Calculated properties

## CuPtF6 [P-31c, #163]
PBEsol results
cell volume per atom: 12.0 Å3/atom
observed: CuPtF6 (P-1): volume 12.28 Å³/atom (diffraction)

## C10H8 [P21/c]
SOGGA results
computed lowest direct bandgap: 3.112 eV
observed: optical gap 3.9 eV (lowest singlet exciton)

## C10H18Br2N4Te2Sn [P-1]
DD-r2SCANH results
computed lowest direct bandgap: 4.617 eV

## ScAuAl [P-62c, #190], +0.8% (10-10) biaxial strain
PBEsol results
computed bandgap energy: 0.00 eV